PtNiSi2 (Pmn21), +1.5% uniaxial strain along [010] by MACE-MPA-0 (machine-learned potential) → strain-induced change in total energy 1.427 meV per atom, uniaxial stress (tension positive) 2.170 GPa
KLiTaNbO6 (C2, #5) by optB88-vdW → cell volume per atom 13.8 Å3/atom
ZrSi (Cmmm) by r²SCAN → formation energy from the elements -0.56 eV atom⁻¹ [experimental value: ZrSi (phase not stated): formation enthalpy -155 kJ/mol (298 K)]
ordered Ga0.5Al1.5O3 (R3, #146), -3% uniaxial strain along [0001] by PBE → calculated band gap 4.52 eV [experimental value: Ga0.5Al1.5O3 (alloy, R-3c): band gap 7.88 eV (film, XPS energy-loss onset)]
In6WO12 (R-3, #148), +4.5% biaxial strain in the (0001) plane, other dimensions held by LDA → effective mass of electrons 0.21 mₑ
ZrSnS2Se2 (Pm, #6) by LAK (remark: doubtful: it includes the strain energy of another functional's geometry) → formation energy from the elements -0.96 eV atom⁻¹
AlBCSe (P3m1), on the lattice of AlBCS by LDA → DOS within ~0.2 eV of E_F 0.241 states/eV per atom, avg. Fermi velocity v_F 9.982 10⁵ m/s
Nb, at 6 GPa by EAM (force field) → cell volume per atom 17.5 Å3/atom [experimental value: Nb (Im-3m) at ambient pressure: volume 18.56 Å³/atom (diffraction)]
PdAuSn8 (C222, #21) by PBE → longest Au bond length in the first coordination shell 2.933 Å
MgCdSSe (P3m1, #156), +1.2% biaxial strain in the (10-10) plane by PBE (remark: without LO-TO splitting) → highest Γ-point phonon frequency 289 1/cm
La2Mg17 (R-3m) by r²SCAN → DOS within ~0.4 eV of E_F 0.435 states/eV per atom
ZrGeO4 (I4_1/a, #88), +1.5% uniaxial strain along [001] by rigid-ion Morse (force field) → cell volume per atom 10.6 Å3/atom [experimental value: unstrained ZrGeO4 (I41/a): volume 10.41 Å³/atom (diffraction)]
ordered In0.5Al0.5N (R-3m, #166), on the lattice of ScAlN2 by PBEsol → second-order elastic constant C33 554.6 GPa, second-order elastic constant C44 166.3 GPa, Poisson's ratio from the Hill-averaged bulk and shear moduli 0.254, longitudinal sound speed in the polycrystalline material 8.381 km s⁻¹, polycrystalline shear wave velocity 4.813 km s⁻¹, θ_D from elastic constants 744.8 K
In3GaSe3S (P3m1, #156), at 2 GPa by PBE+D3(BJ) → ΔV/V_0 -5.702 %
CaHfNi4Si4 (C2/m, #12), -2% uniaxial strain along [100] by PBEsol → longest Ni bond length in the first coordination shell 2.318 Å, average lateral strain 0.782 %
InGaZnO4 (R3m, #160) by PBE+D3(BJ) → effective mass of electrons 0.18 mₑ [experimental value: InGaZnO4 (amorphous): electron mass 0.34 m_e]